Calculated properties

DFT (PBEsol) run on titanium dioxide, (101)-oriented film, about 10 Å thick, with S for the outermost O finished: E_vac − E_CBM = 5.7 eV
DFT (PBE) run on gamma-titanium aluminide in No. 123 finished: electronic density of states near the Fermi level (within about 0.4 eV) = 0.870 states/eV per atom
DFT-LDA run on TaRe in No. 65, (1 0 0) face, 9.4 Å film finished: work function φ = 4.3 eV
DFT (r2SCAN) run on Ga3P2As in No. 119, (1 0 0) face, 7.7 Å film finished: IP = 5.4 eV
DFT (PBEsol) run on tungsten digermanide in No. 139, (0 0 1) face, 4.1 Å film (remark: doubtful: it includes the strain energy of another functional's geometry) finished: specific surface energy = 1.7 J m-2
DFT (PBEsol) run on alpha′-CoFe, (1 1 0) face, 8.0 Å film (remark: doubtful: it includes the strain energy of another functional's geometry) finished: specific surface energy = 3.2 J m-2
HSE06@PBE run on orthorhombic bismuth selenide, (1 0 0) face, 17.5 Å film finished: calculated lowest direct bandgap = 1.584 eV [measured: bulk Bi2Se3 (tetradymite, R-3m): band gap = 0.27 eV (298 K)]
DFT-LDA run on RuGa3 in No. 136 finished: lattice constant a = 6.392 Å, unit cell dimension c = 6.616 Å, ρ = 7.625 g cm⁻³, average nearest-neighbor distance ⟨d_NN⟩ = 2.418 Å, minimum nearest-neighbour distance = 2.407 Å [measured: a = 6.473, c = 6.706 Å (diffraction)]
PET-OMat-S (machine-learned potential) run on Ag3In in No. 69 finished: cell volume per atom = 19 A^3/atom [measured: Ag3In (Pm-3m): volume = 17.79 Å³/atom (diffraction)]
DFT (PBE) run on epsilon-iron monosilicide in No. 198, neutral silicon-on-iron antisite defect, 32-atom cell finished: mean radial shift ⟨Δr⟩ of the defect's first neighbours (negative if inward) = 0.022 Å, largest host-atom relaxation distance = 0.163 Å
DFT (PBE) run on cubic strontium chloride, (1 1 0) face, 7.3 Å film finished: E_vac − E_CBM = 1.1 eV
optB88-vdW run on InAlAsSb in No. 160, (11-20) face, 8.6 Å film finished: IP = 5.0 eV
rev-vdW-DF2 run on PdNiSi in P31m, Sb substituting for Si (next to 6 Ni and 3 Pd), 1 in 9 finished: electronic density of states near the Fermi level (within about 0.4 eV) = 0.242 states/eV per atom
DFT (PBE) run on Sc2Pt3Si2 in No. 55, (0 1 0) face, 8.7 Å film finished: electronic density of states near the Fermi level (within about 0.2 eV) = 0.501 states/eV per atom
DFT (PBE) run on alpha-HGaO2 in No. 62, (0 1 0) face, 6.0 Å film (remark: doubtful: it includes the strain energy of another functional's geometry) finished: specific surface energy = 1.2 J m-2
DFT (r2SCAN) run on CaAl2Si2-type BaCd2As2 in P-3m1, (10-11) surface, 13.9 Å film finished: average nearest-neighbor distance ⟨d_NN⟩ = 2.808 Å, film thickness measured between the outermost atomic centers = 13.55 Å, minimum nearest-neighbour distance = 2.605 Å